First-principles data

rev-vdW-DF2 predicts that AlBN$_{2}$ [No. 25] (at a pressure of 8 GPa) has a theoretical band gap of 2.46 eV. HSE06 gives 3R-copper aluminum oxide ([1$\bar{1}$00] axis strained uniaxially by +2%) a theoretical band gap of 3.46 eV. HSE06 predicts that Cu$_{2}$O$_{3}$Sr [No. 65] ([001] axis strained uniaxially by +3%) has a theoretical band gap of 0.00 eV. SOGGA11 predicts that Ta$_{4}$W$_{5}$ [No. 12] has a theoretical band gap of 0.00 eV. HSE06 gives NiAs-type TiTe [P63/mmc] (at 4.5 GPa) a theoretical band gap of 0.00 eV. r²SCAN gives InNi$_{5}$ [No. 65] (opposite spins on successive (100) layers) a theoretical band gap of 0.00 eV. DD-r2SCANH gives O$_{2}$P [No. 14] a theoretical band gap of 7.98 eV. N12 predicts that C$_{16}$H$_{4}$I$_{4}$Sb$_{4}$ [No. 2] (at a pressure of 1.5 GPa) has a theoretical band gap of 0.00 eV. GW (G0W0@PBEsol) gives aluminum tetraoxycarbide [No. 36] a theoretical band gap of 5.79 eV. TM predicts that C$_{5}$TaTi$_{4}$ [No. 87] (at a pressure of 15 GPa) has a theoretical band gap of 0.00 eV. mBEEF predicts that Zr2TiPtS8 [P2/m] (+2.4% uniaxial strain along [010]) has a theoretical band gap of 0.72 eV. r2SCANh gives F$_{6}$LiRbZr [No. 149] a theoretical band gap of 8.93 eV. HSE06 gives PbWS2Se2 [P-3m1] (on the lattice of SnWS2Se2) a theoretical band gap of 0.00 eV. HSE06 predicts that Cu$_{2}$GaMnSe$_{4}$ [No. 39] (remark: not the ground state) has a theoretical band gap of 0.00 eV. HSE06+D3 gives Ga2Te5 [Cmc21] (+0.8% uniaxial strain along [100]) a theoretical band gap of 1.26 eV. As measured, Ga2Te5 (I4/m) has a smallest direct gap of 1.36 eV (film, optical absorption corrected for scattering). revTPSS predicts that AlBCu$_{2}$S$_{4}$ [No. 39] has a theoretical band gap of 1.04 eV. LDA gives Ag5Au2 [I4/mmm] (+2% biaxial strain in the (100) plane) a theoretical band gap of 0.00 eV. PBEsol+D3(BJ)+SOC gives AuC$_{4}$CuK$_{2}$ [No. 123] (keeping the Rb$_{2}$CuAuC$_{4}$ lattice) a theoretical band gap of 1.75 eV. HSE06+D3 gives C$_{4}$OS$_{5}$ [No. 7] a theoretical band gap of 2.44 eV. vdW-DF2 gives C28H14Cl2N4 [P-1] (remark: doubtful: the gap is so narrow that the bands may be crossed or inverted) a theoretical band gap of 0.07 eV. rev-vdW-DF2 gives O$_{2}$PbZn [No. 99] a theoretical band gap of 0.30 eV. MS-PBEl predicts that AuNiO2 [C2/c] (on the lattice of AgNiO2) has a theoretical band gap of 0.00 eV. MVS gives Se$_{2}$Sn$_{3}$Te [No. 164] a theoretical band gap of 0.00 eV. PBEsol gives TaTiW2 [Fm-3m] a theoretical band gap of 0.00 eV.